First-principles data

TiCr3 (Immm) / r²SCAN / density 6.816 g/cm³ / average nearest-neighbor distance 2.472 Å / lattice parameter a 2.914 Å / unit cell dimension b 4.102 Å / lattice parameter c 8.309 Å / ⟨d⟩ from the Ti site to its 8 NNs 2.567 Å
Ir4In4AlB (iridium indium aluminum boride) (C2/m) / LDA / heat of formation -0.33 eV per atom
AgRhS2 (silver rhodium sulfide) (R-3m) / optB88-vdW / directionally averaged hole effective mass (harmonic mean) 0.962 m₀
SrGa2P2 (strontium gallium phosphide) (R-3m) / r²SCAN50+SOC / V/N 22.0 A^3/atom
Zr2V3Ir intermetallic (R-3m) / PBEsol / bulk resistivity at room temperature 24.0 μΩ cm
Hg3Sb2BrCl (P1) / rVV10 / heat of formation -0.29 eV per atom
HfFe5 (F-43m), +3.6% uniaxial strain along [110], other dimensions held / HSE06 / calculated band-gap energy 0.00 eV
stannous bromide (C2/m) / r²SCAN+rVV10 / V/N 31.2 A^3/atom
Sc3TiN4 (scandium titanium nitride) (Cmmm) / PBEsol / calculated band-gap energy 0.00 eV
BaMgBiF (P4/nmm), +2% biaxial strain in the (001) plane, other dimensions held / MN15-L / calculated smallest direct gap 0.946 eV; vs measured: unstrained BaMgBiF (LaOAgS-type (1111) tetragonal, P4/nmm): band gap 0.9 eV (powder, diffuse reflectance)
Mg3Pt2Au intermetallic (P4/mmm), (110) in-plane biaxial strain of +1.5%, no out-of-plane cell relaxation / AM05 / mean density of states in a window of roughly ±0.2 eV centred on EF 0.254 states/eV per atom / E_strained − E_unstrained 5.619 meV atom⁻¹ / average in-plane stress (tensile positive) 3.629 GPa
TaBrCl (P3m1) / HSE06+D3(BJ) / single-crystal elastic constant C44 6.56 GPa